Simulation summary

Formula	Symmetry	System	Theory	Remark	Result	observed
cesium hexafluoroiodate(V)	R-3, no. 148	(11-20) surface, 4.1 Å film	HLE16	-	conduction band minimum below the vacuum level 5.75 eV	-
NaLiCuF6	P312	(11-20) surface, 10.1 Å film	r2SCAN+D3(BJ)-ATM	-	vacuum work function 7.98 eV	-
IrNi7	Fm-3m, no. 225	Zn-on-Ni substitution (ZnNi) (next to 2 Ir and 10 Ni), 1 in 28	DFT-PBEsol	-	DOS within ~0.4 eV of E_F 1.535 states/eV per atom; spin polarisation of the electronic states near the Fermi level -41.11 %; net magnetic moment of the simulation cell (spin only) 16.99 Bohr magnetons; largest local spin magnetic moment μ_spin 0.805 Bohr magnetons	-
Mg2HgS3	Fdd2	(010) surface, 6.1 Å film	optB88-vdW	-	calculated VBM–CBM gap 2.23 eV	-
Nb2O2F3	C2/c, no. 15	S-on-O substitution (SO), 1 in 8	DFT-r2SCAN	-	lattice parameter a 13.09 Å; unit cell dimension b 5.289 Å; cell parameter along the c axis 5.774 Å; ⟨d⟩ from the doped site to its 3 NNs 2.298 Å; volume change per atom 4.473 %	-
β-indium(II) selenide	-	Zr-on-In substitution (ZrIn), 1 in 16	rVV10	-	calculated occupied-unoccupied gap 0.000 eV	-
thallous bromide	P63/mmc, no. 194	Hg-on-Tl substitution (HgTl), 1 in 18	GW (G₀W₀@r2SCAN)	doubtful	calculated max. energy gap near E_F 1.461 eV	undoped TlBr (Pm-3m): band gap = 2.68 eV
MgSn2ZnO4	Pm, no. 6	neutral Mg-on-Sn antisite (MgSn) (site 1 of 2), 32-atom cell, from the pure elements	HSE06+D3(BJ)	doubtful: it includes the strain energy of another functional's geometry	formation enthalpy -2.40 eV	-
Sc6C2Bi3	I4/mmm, no. 139	-	BEEF-vdW	-	DOS within ~0.4 eV of E_F 0.397 states/eV per atom	-
Mo3VSe7Te	Cm, no. 8	-	r2SCAN+D3(BJ)	-	average volume per atom 20.8 A^3/atom	-
Sc4SiAsS2	P2/m	-	r2SCAN-L	-	DOS within ~0.4 eV of E_F 0.289 states/eV per atom	-
Y6NiSiGe	P-6, no. 174	-	MACE-MPA-0 (machine-learned potential)	-	modulus of rigidity (Hill average) 22.40 GPa; isotropic Young's modulus in the Voigt–Reuss–Hill (VRH) scheme 59.68 GPa; highest Γ-point phonon frequency of the simulation cell 208.1 1/cm; energy relative to the composition-weighted average of Y6NiSi2 and Y6NiGe2 in their P-62m forms -0.766 meV atom⁻¹; Poisson's ratio ν_H in the Hill approximation 0.332; speed of sound (longitudinal, polycrystalline) 4.152 km s⁻¹	-
AgCuHgGeS4	I-4, no. 82	Ni-on-Cu substitution (NiCu), 1 in 4	DFT (LDA)	-	net magnetic moment of the simulation cell (spin only) 1.072 Bohr magnetons; largest local spin magnetic moment μ_spin 0.697 Bohr magnetons	-
NiAl6	R-3, no. 148	-	DFT-r2SCAN	-	average volume per atom 14.7 A^3/atom	-
Au3Sn4	-	(100) film, about 8 Å thick (on the ordered crystal's own axes), with In for the outermost Sn	DFT-PBEsol	-	vacuum work function 4.16 eV	-
Hf2TiMo9	Immm, no. 71	-	DFT-PBEsol	-	incompressibility 226 GPa	-